| crystal | space group | system | method | remark | result | expt. |
|---|---|---|---|---|---|---|
| HfTaNb2S8 | C2/m | +3% biaxial strain in the (100) plane | r2SCAN+D3(BJ) | - | lattice constant a 13.09 Å; lattice constant b 3.533 Å; lattice constant c 12.24 Å; density 5.305 g/cm³; mean distance to the nearest neighbour 2.484 Å; shortest distance from S to its first shell of neighbours 2.434 Å | - |
| MnNi5Fe2 | I4/mmm | - | PBEsol | - | lattice constant a 3.508 Å; lattice constant c 14.07 Å; density 8.822 g/cm³; mean distance to the nearest neighbour 2.468 Å; shortest distance from Ni to its first shell of neighbours 2.464 Å; longest distance from Ni to its first shell of neighbours 2.496 Å | - |
| V2Mn3CoSi2 | R3m | - | r2SCAN | - | lattice constant a 3.958 Å; lattice constant c 19.38 Å; density 7.232 g/cm³; mean distance to the nearest neighbour 2.397 Å | - |
| BaSbAs | P21/m | -0.5% uniaxial strain along [001] | r2SCAN | - | lattice constant a 4.670 Å; lattice constant b 4.338 Å; lattice constant c 9.908 Å; density 5.641 g/cm³; mean distance to the nearest neighbour 2.956 Å; shortest distance from Sb to its first shell of neighbours 2.900 Å | - |
| Rb2MgMnF6 | P4/mmm | +0.5% biaxial strain in the (001) plane | HSE06 | not the ground state | lattice constant a 5.922 Å; lattice constant c 4.168 Å; density 4.138 g/cm³; mean distance to the nearest neighbour 2.227 Å; shortest distance from Mn to its first shell of neighbours 2.084 Å; longest distance from Mn to its first shell of neighbours 2.166 Å | - |
| NiCu6 | C2/m | +1.5% uniaxial strain along [010] | r2SCAN | - | lattice constant a 8.340 Å; lattice constant b 2.555 Å; lattice constant c 7.453 Å; density 9.236 g/cm³; mean distance to the nearest neighbour 2.495 Å; shortest distance from Ni to its first shell of neighbours 2.488 Å | - |
| CaCoNi2Ga4 | R-3m | -0.75% biaxial strain in the (10-10) plane | r2SCAN | - | lattice constant a 4.013 Å; lattice constant c 26.78 Å; density 6.653 g/cm³; mean distance to the nearest neighbour 2.513 Å; shortest distance from Co to its first shell of neighbours 2.470 Å; longest distance from Co to its first shell of neighbours 2.478 Å | - |
| Ti8Rh | I4/mmm | at 12 GPa | r2SCAN | - | lattice constant a 9.578 Å; lattice constant c 2.978 Å; density 5.905 g/cm³; mean distance to the nearest neighbour 2.666 Å; mean distance from the Rh site to its 14 nearest neighbours 2.854 Å | - |
| La2Ni3ZnSb4 | P-4m2 | - | PBEsol | - | lattice constant a 4.510 Å; lattice constant c 10.01 Å; density 8.207 g/cm³; mean distance to the nearest neighbour 2.696 Å; shortest distance from Sb to its first shell of neighbours 2.479 Å; longest distance from Sb to its first shell of neighbours 2.630 Å | - |
| C38H22 | P21/c | - | r2SCAN+D3(BJ) | - | lattice constant a 11.62 Å; lattice constant b 5.857 Å; lattice constant c 18.14 Å; density 1.299 g/cm³; mean distance to the nearest neighbour 1.156 Å; β of the conventional cell 97.64 ° | a = 11.787, b = 5.957, c = 18.334 Å (single crystal, 173 K, single-crystal X-ray diffraction, on the paper's own axes) |
| NbPd7 | Fm-3m | at 3 GPa | r2SCAN | - | lattice constant a 7.819 Å; density 11.64 g/cm³; mean distance to the nearest neighbour 2.764 Å; mean distance from the Nb site to its 12 nearest neighbours 2.764 Å | - |
| BaAgSb | P-6m2 | - | r2SCAN | - | lattice constant a 4.847 Å; lattice constant c 14.11 Å; density 6.369 g/cm³; mean distance to the nearest neighbour 3.081 Å | - |
| Pt2Pd5 | C2/m | +1% biaxial strain in the (001) plane | r2SCAN | - | lattice constant a 8.851 Å; lattice constant b 3.960 Å; lattice constant c 6.097 Å; density 14.45 g/cm³; mean distance to the nearest neighbour 2.743 Å; shortest distance from Pd to its first shell of neighbours 2.733 Å | - |
| Ta2MoS4Se2 | P-6m2 | -1.5% biaxial strain in the (0001) plane | r2SCAN+rVV10 | - | lattice constant a 3.271 Å; lattice constant c 19.41 Å; density 6.868 g/cm³; mean distance to the nearest neighbour 2.479 Å; shortest distance from S to its first shell of neighbours 2.456 Å; longest distance from S to its first shell of neighbours 2.458 Å | - |
| MnFeCoNi | I-4m2 | at 3 GPa | PBEsol | - | lattice constant a 3.445 Å; lattice constant c 6.893 Å; density 9.274 g/cm³; mean distance to the nearest neighbour 2.436 Å; shortest distance from Mn to its first shell of neighbours 2.436 Å; longest distance from Mn to its first shell of neighbours 2.436 Å | - |
| SrP6 | Fddd | at 2 GPa | PBEsol | - | lattice constant a 5.116 Å; lattice constant b 10.77 Å; lattice constant c 19.21 Å; density 3.431 g/cm³; mean distance to the nearest neighbour 2.363 Å; shortest distance from Sr to its first shell of neighbours 2.971 Å | - |